Computed values

Compound  Space group  System  Functional  Remark  Result  experiment
Mg3In3Si2  Pm  -  LDA  -  theoretical band gap Eg 0.00 eV  -
VPO3  -  sheet, two layers, parallel, O over a deeper O  r2SCAN+rVV10  doubtful: the cells may be in different spin or electronic states, so their differences needn't come from the stated change  E_vac − E_CBM 3.81 eV  -
Ga2AsP  P-4m2  2 + 2 superlattice  PBE  -  bulk modulus B 68 GPa  -
L10 PtFe  P4/mmm  -  SevenNet-0 (machine-learned potential)  -  cell volume per atom 14.1 Å^3/atom  volume = 13.80 Å³/atom (diffraction)
Mg3S2Se  R3  -  PBEsol  -  E_form -1.35 eV/atom  -
ScTlSeS  P2/m  1 + 1 superlattice  PBEsol  -  cell volume per atom 23.6 Å^3/atom  -
Y2Fe2CuNi6Pt  P-6m2  2 + 2 superlattice  PBEsol  -  E_form -0.28 eV/atom  -
Au3CuSb4  P2/m  -  PET-OMAD-S (machine-learned potential)  -  cell volume per atom 22.1 Å^3/atom  -
CdF2  -  sheet, two layers, turned 180°, F over F  LDA  -  ionization potential 9.18 eV  -
SnPbSTe  Pm  1 + 1 superlattice  MACE-MPA-0 (machine-learned potential)  -  bulk modulus B 24 GPa  -
VCrS4  P2221  2 + 2 superlattice  MACE-MPA-0 (machine-learned potential)  -  arithmetic mean of the Voigt and Reuss shear moduli 9.31 GPa; Young's modulus E in the Hill approximation 23.86 GPa  -
CoO2 (cobalt dioxide)  -  sheet, two layers, turned 180°, O over Co  LDA+U  -  E_vac − E_CBM 7.55 eV  -
WSTe  P63mc  -  PBE+D3(BJ)  -  unit-cell parameter a 3.319 Å; cell parameter along the c axis 12.84 Å; calculated density 9.316 g/cc; average nearest-neighbour interatomic distance 2.523 Å; average distance between W and its 6 nearest neighbours 2.572 Å  -
CdI2 (cadmium iodide)  -  sheet, two layers, parallel, I over a deeper I  LDA  -  ionization potential 6.30 eV  -
Mg2ZnCdTe4  P-4m2  3 + 3 superlattice  PBEsol  -  E_form -0.59 eV/atom  -
LiAg  P-3m1  3 + 3 superlattice  PBEsol  -  ρ × λ parallel to the c axis 15.05 10⁻¹⁶ Ω m²  -